Computed values

PBE+D3(BJ) gives zinc-blende InSb (F-43m, No. 216) an average volume per atom of 35.5 Å³ per atom. As measured, it has a volume of 33.98 Å³/atom (diffraction).

DFT (LDA) gives NbSbI (P-6m2, No. 187) an average DOS within approximately ±0.4 eV of the Fermi level of 0.592 states/eV per atom.